crystal; space group; method; result; measured
thorium diboride; P6/mmm, no. 191; r2SCAN meta-GGA; magnetization M 0.0 μB per atom; -
NiIr2Pt6; Immm; r2SCAN meta-GGA; mean atomic volume 15 Å^3/atom; -
RuB2; R-3m; r2SCAN meta-GGA; mean atomic volume 9 Å^3/atom; RuB2 (Pmmn): volume 8.97 Å³/atom (diffraction)
Ca27Mn4SnO32; Cmmm, no. 65; r2SCAN+U; "largest local moment 4.39 μB; magnetisation μ_0M 0.00 T; energy change from FM to the most stable non-FM ordering -1 meV per magnetic atom"; -